First-principles data

Compound, Space group, Case, experiment, Theory, Remark, Result
LiNbO3, C2/m, +0.8% uniaxial strain along [010], unstrained LiNbO3 (R3c): volume 10.55 Å³/atom (diffraction), LDA, -, volume per atom 11.4 A^3/atom
Ta5VN6, P-6, -0.5% uniaxial strain along [1-100], -, r2SCAN, -, avg. transverse strain εT 0.127 %
ReNa2Cl6, R-3, -, -, rVV10, not the ground state, volume per atom 24.2 A^3/atom
Ba3TaTi2O9, P4/mmm, -3% uniaxial strain along [100], -, revPBE, -, magnetic moment 0.02 Bohr magnetons per atom
LaAlO3, Imma, -, "LaAlO3 (R-3c): band gap 5.6 eV (single crystal, optical measurement)", PBE0@PBE, -, computed lowest direct band-gap energy E_dir 6.356 eV
tetragonal Sr2MgWO6, -, +1.6% uniaxial strain along [001], -, PBEsol, -, avg. transverse strain εT -0.468 %
AgGeF6, P-1, -, -, PET-MAD-S 1.6 (machine-learned potential), -, VRH shear modulus G 16.22 GPa; VRH Young's modulus 40.82 GPa; Poisson's ratio (Voigt–Reuss–Hill average) 0.258; polycrystalline longitudinal sound velocity 3.264 km s⁻¹; transverse acoustic velocity vT in polycrystalline form 1.864 km s⁻¹; Debye temperature ΘD from the average sound velocity 261.6 K
PbSb2O6, P-31m, at 6 GPa, -, HSE06@PBE, -, computed lowest direct band-gap energy E_dir 3.418 eV
WCoNi2, Pmmm, -, -, SevenNet-0 (machine-learned potential), not the ground state, VRH shear modulus G 77.62 GPa; VRH Young's modulus 212.2 GPa; highest phonon frequency at q = 0 for the cell used in the calculation 267.4 cm⁻¹
AuTe2I, Pmma, +0.5% uniaxial strain along [001], -, r2SCAN, -, strain energy per atom 0.086 meV atom⁻¹; uniaxial tensile stress (negative in compression) 0.185 GPa
α-CsPbI3, -, -, -, MACE-MPA-0 (machine-learned potential), -, VRH shear modulus G 7.00 GPa; VRH Young's modulus 18.34 GPa; elastic modulus C11 36.17 GPa; elastic modulus C12 5.95 GPa; elastic modulus C44 3.94 GPa; Poisson's ratio (Voigt–Reuss–Hill average) 0.309
Ti3MoAl8, Imm2, -, -, PBE, -, "near-Fermi-level density of states (DOS, window half-width ≈ 0.4 eV) 0.552 states/eV per atom"
Nb3VC3Si, P3m1, -, -, LDA, -, "near-Fermi-level density of states (DOS, window half-width ≈ 0.4 eV) 0.502 states/eV per atom"
Ga4PAsSb2, P1, P1 order with 58% unlike pairs, -, r2SCAN, doubtful: the gap is so narrow that the bands may be crossed or inverted, computed bandgap energy 0.11 eV
Se, P3_121, -, -, PBE+D3(BJ), -, minimum optical phonon frequency ω_min at the Γ point (imaginary modes negative) 126.8 cm⁻¹
PbAu2O4, I4_1/a, -, -, PBE, doubtful: it includes the strain energy of another functional's geometry, formation enthalpy -0.52 eV/atom